First-principles data

r2SCAN predicts that calcium beryllium oxide (Ca₁₂Be₁₇O₂₉) (F4̄3m, No. 216) has a V/N of 12 Å³ per atom. When it is measured, the volume is 11.89 Å³/atom (diffraction).
r2SCAN predicts that CsSc₄SiO₂Te₂ (P4/mmm, No. 123) has a V/N of 23 Å³ per atom.
r²SCAN+rVV10 gives Na₄(BH₄)₃Br (I4̄2m, No. 121) a V/N of 10 Å³ per atom.
r2SCAN predicts that strontium iridium beryllium boride (SrIr₂BeB) (C2/c, No. 15) has a V/N of 16 Å³ per atom.